Calculated properties

MACE-MPA-0 (machine-learned potential) gives InAl2B2As5 [C2, #5] (Cm ordering, 53% unlike pairs) a V/N of 20.4 A^3/atom.
LAK predicts that PbAl2ZrO6 [R32, #155] has a V/N of 10.7 A^3/atom.
HSEsol+SOC gives PbSnZnS3 [I4mm, #107] a V/N of 22.8 A^3/atom.
PBEsol gives Ti3Ge2SiN8 [R3m] a V/N of 10.0 A^3/atom.
PBEsol predicts that IrRhSn4 [P4/mmm] has a V/N of 21.2 A^3/atom.
r2SCAN predicts that HfCoNiSi2 [Cccm, #66] ((001) biaxial strain, ε = +1.2%) has a V/N of 13.4 A^3/atom.
r2SCAN gives InGaAlN3 [Pmm2, #25] (Pmm2 ordering, 60% unlike pairs) a V/N of 12.3 A^3/atom.
r2SCAN predicts that ordered CaAl0.5Ga0.5N [P4mm, #99] has a V/N of 15.9 A^3/atom.
MACE-MPA-0 (machine-learned potential) predicts that ordered Sc0.5Ga0.5N [Cm, #8] (remark: doubtful: it relaxed to a cell whose proportions differ from the given one's by over 8%) has a V/N of 11.3 A^3/atom.
SevenNet-0+D3(BJ) (machine-learned potential) gives Br [Cmce, #64] (remark: doubtful: it relaxed to a cell whose proportions differ from the given one's by over 8%) a V/N of 31.4 A^3/atom. As measured, it has a volume of 32.25 Å³/atom (80 K, diffraction).
r2SCAN predicts that Pb5ZnSTe5 [P3m1] has a V/N of 40.7 A^3/atom.
rVV10 gives Sc2BiSbS6 [Cm, #8] a V/N of 23.7 A^3/atom.
r2SCAN predicts that Nb8Al [C2/m, #12] has a V/N of 17.8 A^3/atom.
r2SCAN predicts that W2GaC [P63/mmc] has a V/N of 13.2 A^3/atom.
MACE-MPA-0 (machine-learned potential) gives Nb3Si2 [P4/mbm] (-0.8% biaxial strain in the (100) plane) a V/N of 15.5 A^3/atom.
r²SCAN+rVV10 gives TiMnIrCu [P42/mmc, #131] (remark: doubtful) a V/N of 13.6 A^3/atom.
r²SCAN+D3(BJ) predicts that C9H7N3OTe [P-1, #2] has a V/N of 11.0 A^3/atom.
PBEsol predicts that ScMn2B6 [Immm] (spins ferromagnetic) has a V/N of 8.4 A^3/atom.
r2SCAN predicts that K2In3 [I4/mmm, #139] has a V/N of 35.8 A^3/atom.
PET-OMat-S+D3(BJ) (machine-learned potential) predicts that LaAlSiO [P63mc, #186] (under 5 GPa pressure) has a V/N of 18.3 A^3/atom.
HISS gives PtPd2Zn6 [C2/m, #12] a V/N of 14.2 A^3/atom.
OFR2 predicts that Ru3Co2Al5 [R-3m, #166] (under 6 GPa pressure) has a V/N of 12.1 A^3/atom.
HSE06 predicts that Ag2CdSnSTe3 [Cc] has a V/N of 31.5 A^3/atom.
PET-MAD-S 1.6 (machine-learned potential) gives WMo4C3 [I4/mcm] a V/N of 11.4 A^3/atom.